DFT results

With r2SCAN+rVV10, we obtain for Ni2InBi3 (space group Cmcm) a volume of 23 Å³ per atom.

With r2SCAN+rVV10, we obtain for CuAu5Se3 (space group C2/m) a net magnetization of 0.0 μB per atom.

Calculations on Sr2TiSiO6 (space group P-1) with DFT-r2SCAN yield a crystallographic density D_x of 3.92 g/cm3, an energy relative to competing phases of 90 meV/atom and a cohesive energy of 6.27 eV per atom.

With r2SCAN+rVV10, we obtain for Ag4P3 (space group P21/m) a net magnetization of 0.0 μB per atom.

With r2SCAN+rVV10, we obtain for Mn3CoP3 (space group Cmcm) a volume of 13 Å³ per atom.

As measured, Y2Cu2O5 (Pna21) has a formation enthalpy of -2210 kJ/mol (powder, 298.15 K). With r2SCAN+U, we obtain for Y2Cu2O5 (space group I41/amd) a ΔE_f of -2.3 eV per atom.

Calculations on Zr2Co3RhIn2 (space group Pn-3m) with DFT-r2SCAN yield a modulus of rigidity of 78 GPa and a Young's modulus of 199 GPa.

Calculations on LuOs2Sn (space group Fm-3m) with DFT-r2SCAN yield a crystallographic density D_x of 16.11 g/cm3, a cohesive energy of 5.96 eV per atom and a total density of states (TDOS) at E_F of 0.984 per eV per atom.

Calculations on the (110) surface of SmCoSi2 (space group Cmcm) (no spin) with DFT-r2SCAN yield a γ_surf of 1.6 J/m2.

Calculations on the (01-12) face of Co2Zn (space group P-3m1) with r2SCAN+rVV10 yield a γ_surf of 2.2 J/m2.

With DFT-r2SCAN, we obtain for Ta2V6Fe4Ru12ZnGe7 (space group F-43m) a bulk modulus B of 236 GPa.

With DFT-r2SCAN, we obtain for HfSn3 (space group Pm-3m) a ΔE_f of 0.2 eV per atom.